DFT-PBEsol predicts that monoclinic Pd$_5$Ag (C2/m, No. 12) ((001) plane strained biaxially by +1%) has a mean atomic volume of 15.0 Å³ per atom.
SOGGA predicts that cubic ScCo$_2$Sn (Pm$\bar{3}$m, No. 221) (remark: doubtful: it includes the strain energy of another functional's geometry) has a formation energy from the elements of -0.32 eV/atom.
DFT-PBEsol gives tetragonal Mn$_5$Au$_3$ (P4/mmm, No. 123) (remark: not the ground state) a calculated band gap of 0.00 eV.
HSE06+D3(BJ) predicts that trigonal Ce$_2$GeCl$_2$ (P$\bar{3}$m1, No. 164) (2 GPa) (remark: doubtful) has a calculated band gap of 0.43 eV.
PET-OMAD-S (machine-learned potential) gives tetragonal ordered Mg$_4$Ag$_3$Al$_{0.5}$In$_{0.5}$ (I4/mmm, No. 139) an elastic stiffness constant C$_{44}$ of 40.58 GPa, a Poisson's ratio (Hill) of 0.356, a longitudinal acoustic velocity (polycrystalline average) of 3.918 km s⁻¹, a polycrystalline transverse sound velocity of 1.851 km s⁻¹ and a Debye temperature Θ$_D$ from the average sound velocity of 234.8 K.
r2SCAN+rVV10 predicts that tetragonal ordered ScBiTe$_{0.5}$Se$_{0.5}$ (P4mm, No. 99) has a mean atomic volume of 25.9 Å³ per atom.
DFT-PBEsol gives tetragonal CoPd$_5$Si$_3$ (I$\bar{4}$m2, No. 119) a lowest ω$_{opt}$(Γ) (< 0 if imaginary) of 86.09 cm-1.
DFT-PBEsol predicts that orthorhombic WIr$_5$ (Amm2, No. 38) has a DOS near E$_F$ (about ±0.2 eV) of 0.780 states/eV per atom.
DFT-HSE06 predicts that tetragonal Ta$_8$Co (I4/mmm, No. 139) ((001) plane strained biaxially by -1%) has a mean atomic volume of 17.0 Å³ per atom.
DFT-r2SCAN gives tetragonal GdAgSe$_2$ (I4$_1$md, No. 109) a mean atomic volume of 25.2 Å³ per atom.
DFT-PBEsol predicts that LaMgBi2 (I4/mmm) has a bulk elastic modulus of 47 GPa.
DFT-r2SCAN predicts that rhombohedral ordered Mg$_{0.2}$Zn$_{0.8}$Se$_{0.4}$Te$_{0.6}$ (R3m, No. 160) has a mean atomic volume of 27.1 Å³ per atom.
DFT-PBEsol predicts that Pt2Co3Ni2Al7 (P2/m) (+1.5% shear strain between [010] and [100]) has a DOS near E$_F$ (about ±0.4 eV) of 0.514 states/eV per atom, a spin polarisation in the vicinity of the Fermi level of -5.87 %, a highest spin moment of any atom of 0.537 μ_B, a strain-induced change in total energy of 1.067 meV/atom and a shear stress of 1.859 GPa.
rev-vdW-DF2 predicts that monoclinic Ti$_2$AsPSe$_8$ (C2/m, No. 12) ((001) plane strained biaxially by -3.6%) has a DOS near E$_F$ (about ±0.4 eV) of 0.382 states/eV per atom, a strain-induced change in total energy of 17.33 meV/atom and an avg. in-plane stress (+ = tension) of -3.770 GPa.
HISS gives HfWTi2Si4 (Pmm2) a Debye temperature Θ$_D$ from the average sound velocity of 438.2 K.
DFT-PBEsol predicts that tetragonal Ta$_3$Bi$_4$ (I4/mmm, No. 139) (at the lattice parameters of Ta$_3$Sb$_4$) has a DOS near E$_F$ (about ±0.2 eV) of 0.504 states/eV per atom.
PET-OMat-S (machine-learned potential) gives tetragonal ordered Hf$_{0.2}$Zr$_{0.8}$N (I4/mmm, No. 139) ((110) plane strained biaxially by +1.5%) a strain-induced change in total energy of 8.774 meV/atom and an avg. in-plane stress (+ = tension) of 7.472 GPa.
SevenNet-l3i5 (machine-learned potential) gives tetragonal PdSn$_6$ (P4/mmm, No. 123) (remark: doubtful: it relaxed to a cell whose proportions differ from the given one's by over 8%) a bulk elastic modulus of 53 GPa.
LDA+U predicts that tetragonal Cs$_2$FeBrF$_6$ (I4/mmm, No. 139) (magnetic ordering: ferromagnetic) (remark: doubtful: the cells may differ in a second way, such as a distortion that only some of them made, so their differences needn't come from the stated change) has a mean atomic volume of 18.3 Å³ per atom.
MGGAC predicts that monoclinic Ca$_2$HgO$_2$Br$_2$ (C2/m, No. 12) has an electron effective mass of 0.56 m0.
In experiments on unstrained C7H6ClN3O4S2 (P1), the volume is 11.34 Å³/atom (130 K, diffraction). rVV10 gives C7H6ClN3O4S2 (P1) (+0.5% biaxial strain in the (001) plane) a mean atomic volume of 11.4 Å³ per atom.
DFT-r2SCAN gives orthorhombic TcPt$_3$O$_6$ (Cmmm, No. 65) (under biaxial strain of +3% in the (010) plane, other dimensions fixed) an average distance from each atom to its closest neighbor of 2.052 Å, a shortest bond length from O to its first coordination sphere of 2.010 Å and a longest O–neighbour distance in the first coordination sphere of 2.586 Å.
DFT-HSE06 predicts that monoclinic Ti$_2$ZrMoS$_8$ (P2/m, No. 10) has a DOS near E$_F$ (about ±0.4 eV) of 0.107 states/eV per atom, a spin polarisation in the vicinity of the Fermi level of 78.78 % and a highest spin moment of any atom of 1.501 μ_B.
DFT (LDA) predicts that triclinic C$_{14}$H$_{14}$N$_4$O$_6$ (P$\bar{1}$, No. 2) (0.5 GPa) has an electron effective mass of 4.24 m0.